Simulation summary

trigonal SnSi₅C₆ (space group P3m1), (101̄0) plane strained biaxially by -2.4% by GGA-PBEsol → cell length c 15.23 Å, density ρ 4.230 g cm⁻³, mean nearest-neighbour (NN) spacing 1.870 Å, d_min(Sn–first shell) 2.024 Å, largest Sn–ligand distance in the first coordination shell 2.139 Å, (101̄0) out-of-plane strain 1.017 %
ferroelectric LiNbO3 (space group R3c), +1% uniaxial strain along [1-100], other dimensions held by HSE06@PBE → computed minimum direct band gap 5.454 eV; vs measured: unstrained LiNbO3 (R3c): smallest direct gap = 3.9 eV (single crystal, 298 K, direct transition)
LiMnO2 (space group Pmmn), +1.5% biaxial strain in the (010) plane by GGA-PBEsol → average volume per atom 9 Å3/atom; vs measured: unstrained LiMnO2 (Pmmn): volume = 9.23 Å³/atom (diffraction)
TmVO4 (space group I41/amd) by r²SCAN → computed energy gap 1.4 eV; vs measured: band gap = 3.7 eV (optical measurement)
TiMoS4 (space group P-6m2), -3% biaxial strain in the (0001) plane by r2SCAN+rVV10 (remark: doubtful) → DOS near E_F (about ±0.2 eV) 0.111 states/eV per atom
nickelous bromide (NiBr₂), two-dimensional structure, with the lattice vectors of NiCl₂ by GGA-PBE → magnetic moment per atom 0.7 Bohr magnetons per atom
Sr2PbSnO6 (space group P4/mmm) by SevenNet-l3i5 (machine-learned potential) (remark: without LO-TO splitting) → highest Γ-point phonon frequency 663 cm-1
4H-gold by EAM (force field) → softest optical mode frequency at q = 0 (negative if unstable) 34.08 cm-1
rhombohedral LaYAl₂O₆ (space group R32), [0001] axis strained uniaxially by +1.2% by revPBE → CBM effective mass 1.31 m_0
trigonal In₃Al₃PAs₅ (space group P3m1) by GGA-PBE → CBM effective mass 0.05 m_0
rhombohedral distrontium nitride (Sr₂N) (space group R3̄m), [0001] axis strained uniaxially by +2.4% by r²SCAN → average volume per atom 30 Å3/atom
monoclinic BiP₆ (space group C2/m) by GGA-PBEsol → DOS near E_F (about ±0.2 eV) 0.404 states/eV per atom
rhombohedral Li₇SbO₆ (space group R3) by GGA-PBEsol → G_H 57.25 GPa, Hill-averaged Young's modulus 142.5 GPa, second-order elastic constant C11 158.7 GPa, second-order elastic constant C12 57.66 GPa, second-order elastic constant C13 59.02 GPa
rhombohedral lanthanum aluminium oxide (space group R3̄c), at 2 GPa by PET-OMAD-S (machine-learned potential) → average volume per atom 11 Å3/atom; vs measured: LaAlO3 (R-3c) at ambient pressure: volume = 10.85 Å³/atom (diffraction)
1T-HfS2 (space group P-3m1) by HSE → computed minimum direct band gap 2.686 eV
MgAlSi (space group P4/nmm) by r²SCAN (remark: without LO-TO splitting) → highest Γ-point phonon frequency 360 cm-1